cubic Y4Fe3C3 in Pm-3n by r²SCAN -> formation energy from the elements -0.23 eV atom⁻¹
monoclinic Li2TiVO4 in P2/m by r2SCAN+U -> formation energy from the elements -2.69 eV atom⁻¹
Cu2Mn3O8 in C2/m by r2SCAN+rVV10 -> formation energy from the elements -1.66 eV atom⁻¹
orthorhombic Li2RhH3 in Cmmm by r²SCAN -> formation energy from the elements -0.42 eV atom⁻¹
monoclinic Pd5Cl14 in C2/m by r²SCAN -> formation energy from the elements -0.56 eV atom⁻¹
L12 Pd3Pt by GGA-PBE -> formation energy from the elements -0.02 eV atom⁻¹
double perovskite Ca2CoTeO6 by r2SCAN+U -> formation energy from the elements -2.25 eV atom⁻¹
tetragonal Sr2Ge in P42/mnm by GGA-PBE -> formation energy from the elements -0.41 eV atom⁻¹
RbTaWO6 in Ima2 by r²SCAN -> formation energy from the elements -2.71 eV atom⁻¹
cubic K2HfCl6 in Fm-3m by r2SCAN+rVV10 -> formation energy from the elements -2.31 eV atom⁻¹; vs experimental value: formation enthalpy -1957 kJ/mol, or -2.254 eV/atom (298 K)
LaPdAl in P-62m by r²SCAN -> formation energy from the elements -0.83 eV atom⁻¹
orthorhombic YO(OH) in Cmc21 by r2SCAN+rVV10 -> formation energy from the elements -2.86 eV atom⁻¹
M'-YTaO4 in P2/c by GGA-PBE -> formation energy from the elements -3.26 eV atom⁻¹; vs experimental value: formation enthalpy -2067 kJ/mol (M' monoclinic, powder, 298 K, oxide melt solution calorimetry with literature oxide enthalpies)
orthorhombic CsI in Amm2 by GGA-PBE -> formation energy from the elements -1.42 eV atom⁻¹; vs experimental value: CsI (Pm-3m): formation enthalpy -348 kJ/mol (298 K)
monoclinic Li15Sb2As3 in C2/m by r2SCANh -> formation energy from the elements -0.79 eV atom⁻¹
NaLiMoO4 in Imma by r²SCAN -> formation energy from the elements -2.27 eV atom⁻¹